BaCrF6 (R-3m) (at 8 GPa) was studied in r2SCAN+rVV10 (remark: doubtful: the run may have ended in a false, metastable or unconverged electronic or spin state), where its calculated VBM–CBM gap equals 0.0 eV.
Within PET-OMAD-S (machine-learned potential), barium zinc tungstate (Ba2ZnWO6) (Fm-3m) ((110) in-plane biaxial strain of +3.6%) is found to have a mean atomic volume of 14 Å³/atom. Experiment gives unstrained Ba2ZnWO6 (Fm-3m) a volume of 13.37 Å³/atom (diffraction).
Cu2HgSiSSe3 (Cm) was studied in HSE06, where its electron effective mass m* equals 0.14 mₑ.
SrH2PbO2BrCl (Cm) was studied in PBEsol, where its electron effective mass m* equals 0.68 mₑ.
SrCa2Sb2 (P-3m1) was studied in LDA, where its hole effective mass mh* harmonically averaged over directions equals 0.417 mₑ, its polycrystalline shear modulus in the Voigt-Reuss-Hill approximation equals 17.84 GPa, its VRH Young's modulus equals 45.79 GPa, its c11 equals 64.76 GPa and its c12 equals 29.63 GPa.
Within r2SCAN, Li3Sc3Ag3Al2Ga (Imm2) ((001) in-plane biaxial strain of -1%) is found to have a mean atomic volume of 17 Å³/atom.
Within LDA, B2 CoFe is found to have a net magnetization of 2.2 Bohr magnetons per atom. As measured, it has a net moment of 2.42 μB/atom (at room temperature, by vibrating sample magnetometry, on an annealed powder).
Ca3BAsO3 (P6_3/mmc) was studied in PET-OMAD-S+D3(BJ) (machine-learned potential), where its mean atomic volume equals 16 Å³/atom.
LaZnAl (Imm2) was studied in HSE06, where its calculated VBM–CBM gap equals 0.0 eV.
ordered Mg0.6Zn0.4O (R-3m) (P = 2 GPa) was studied in PBEsol, where its mean atomic volume equals 9 Å³/atom.
Sc4P3S (Cmmm) was studied in PBEsol, where its mean atomic volume equals 18 Å³/atom.
HfAg5 (P-62m) was studied in PBEsol, where its mean atomic volume equals 17 Å³/atom.
Within HSE06, In4SOTe4 (Imm2) is found to have a mean atomic volume of 41 Å³/atom.
ordered CdS0.2Se0.6Te0.2 (R3m) (P = 2 GPa) was studied in r2SCAN, where its lowest zone-center optical phonon frequency (negative if imaginary) equals 19.50 cm^-1.
Within revTPSS, La3Au3SbP2H3 (R3) (at the lattice parameters of La3Au3SbAs2H3) is found to have a calculated VBM–CBM gap of 0.4 eV.
WMoRu2 (P4/mmm) was studied in PBEsol+DMFT, where its largest persistent d-electron local moment in the paramagnet equals 0.145 Bohr magnetons, its instantaneous d-shell moment (maximum over sites) equals 1.769 Bohr magnetons and its effective mass enhancement equals 1.143.